Simulation summary

Measurements on RhGa (Pm-3m) find a volume of 13.55 Å³/atom (diffraction). MS-PBEl gives B2 RhGa (space group Pm-3m) a volume of 13.5 Å³ per atom. HSE gives KNaPH (space group P3m1) a volume of 23.2 Å³ per atom.